Simulation summary

We ran r2SCAN meta-GGA on hexagonal Al6 Ni2 Y1 Zn1 (space group P6/mmm) and found that its formation energy is -0.35 eV/atom.

When monoclinic Fe3 Li8 N6 (space group C2/c) is calculated with r2SCAN meta-GGA, the formation energy is -0.50 eV/atom.

When triclinic chlorine monofluoride (ClF) (space group P1) (spin-unpolarized) is calculated with r2SCAN+rVV10, the formation energy is -0.42 eV/atom.

When orthorhombic Fe1 H7 Li1 Mg1 (space group C222₁) is calculated with r2SCAN meta-GGA, the formation energy is -0.22 eV/atom.

We ran GGA-PBE on orthorhombic As2 K2 Pt1 (space group Cmcm) and found that its formation energy is -0.52 eV/atom.

We ran GGA-PBEsol on orthorhombic Ba2 Cu1 O3 (space group Immm) and found that its formation energy is -2.00 eV/atom.

When tetragonal Cs1 H4 In1 (space group I4̄2m) is calculated with r2SCAN meta-GGA, the formation energy is -0.13 eV/atom.

We ran rev-vdW-DF2 on orthorhombic antimony tritelluride (Sb₂Te₃) (space group Cmcm) and found that its formation energy is 0.02 eV/atom. In experiments on Sb2Te3 (R-3m), the formation enthalpy is -58.9 kJ/mol (at 298 K, by electromotive force measurements).

When KMnO2 (space group I-42d) is calculated with r2SCAN meta-GGA, the formation energy is -1.88 eV/atom.

We ran GGA-PBE on orthorhombic manganese monoboride (MnB) (space group Pnma) and found that its formation energy is -0.48 eV/atom. Experimentally, MnB (orthorhombic, Pnma) has a formation enthalpy of -75.3 kJ/mol, or -0.39 eV/atom (298.15 K).

When cubic Br6 Rb1 Te1 Tl1 (space group F4̄3m) is calculated with r2SCAN+rVV10, the formation energy is -0.93 eV/atom.

We ran HSE06 hybrid DFT on orthorhombic Cu2 Li3 N2 Na1 (space group Pmm2) and found that its formation energy is -0.16 eV/atom.